First-principles data

1. tetragonal CuAgI₂ (copper silver iodide) (P-4m2): PBEsol volume 29.7 Å³/atom
2. SnO2 (P3221): r2SCAN volume 16.7 Å³/atom [measured: SnO2 (P42/mnm): volume 11.91 Å³/atom (diffraction)]